Simulation summary

Crystal & Space group & experiment & Theory & Result \\
\hline
NbVO5 & P4/n, tetragonal & - & r2SCAN & theoretical density 4.03 g/cc; E_hull (compound itself excluded from the hull) 7 meV per atom; energy of cohesion 6.33 eV atom⁻¹ \\
alpha-Ge & - & density = 5.32 g/cm³ (diamond, 298 K), cohesive energy = 3.89 eV per atom (with the zero-point energy taken out) & PBE & theoretical density 5.05 g/cc; E_hull (compound itself excluded from the hull) 0 meV per atom; energy of cohesion 3.73 eV atom⁻¹; DOS at EF 0.02 per eV per atom \\
HfCCl8 & P-1, triclinic & - & r2SCAN+rVV10 & theoretical density 3.00 g/cc; E_hull (compound itself excluded from the hull) 43 meV per atom; energy of cohesion 3.69 eV atom⁻¹ \\
Bi4Ti3O12 & Fmm2, orthorhombic & density = 7850 kg/m³ & PBE & theoretical density 7.49 g/cc; E_hull (compound itself excluded from the hull) 22 meV per atom; energy of cohesion 5.42 eV atom⁻¹ \\
KCaCl3 & Pnma & density = 2.155 g/cm³ (chlorocalcite, calculated from unit cell, X-ray) & r2SCAN+rVV10 & theoretical density 2.21 g/cc; E_hull (compound itself excluded from the hull) -6 meV per atom; energy of cohesion 4.04 eV atom⁻¹ \\
MnVI4 & Imma, orthorhombic & - & r2SCAN+rVV10 & theoretical density 5.23 g/cc; energy of cohesion 3.20 eV atom⁻¹ \\
Ba2CrRuO6 & P6_3mc, hexagonal & - & r2SCAN+U & theoretical density 6.50 g/cc \\
RbRh2VSe6 & C2/m, monoclinic & - & r2SCAN+rVV10 & theoretical density 5.11 g/cc; E_hull (compound itself excluded from the hull) 76 meV per atom; energy of cohesion 4.09 eV atom⁻¹; DOS at EF 0.45 per eV per atom \\
Rb2ZrO3 & C2/m & - & r2SCAN+rVV10 & theoretical density 5.12 g/cc; E_hull (compound itself excluded from the hull) 74 meV per atom; energy of cohesion 5.34 eV atom⁻¹ \\
Rb2MnCl6 & Fm-3m, cubic & - & r2SCAN+U & theoretical density 2.98 g/cc; E_hull (compound itself excluded from the hull) -31 meV per atom \\
Fe3VO6 & C2/m, monoclinic & - & r2SCAN+U & theoretical density 4.76 g/cc \\
Na2CdSnS4 & I-4, tetragonal & - & r2SCAN & theoretical density 3.15 g/cc; E_hull (compound itself excluded from the hull) 27 meV per atom; energy of cohesion 3.24 eV atom⁻¹ \\
Mn4AsTe3 & P-6m2, hexagonal & - & r2SCAN & theoretical density 6.19 g/cc; energy of cohesion 3.28 eV atom⁻¹; DOS at EF 0.29 per eV per atom \\
NaO3 & Imm2, orthorhombic & - & r2SCAN+rVV10 & theoretical density 2.33 g/cc; E_hull (compound itself excluded from the hull) 29 meV per atom; energy of cohesion 3.08 eV atom⁻¹ \\
Cs4I3F & I-4m2, tetragonal & - & r2SCAN+rVV10 & theoretical density 4.44 g/cc; E_hull (compound itself excluded from the hull) 35 meV per atom; energy of cohesion 3.09 eV atom⁻¹ \\
SrZnSn & P6_3/mmc, hexagonal & - & r2SCAN & theoretical density 5.29 g/cc; energy of cohesion 2.78 eV atom⁻¹; DOS at EF 0.244 per eV per atom \\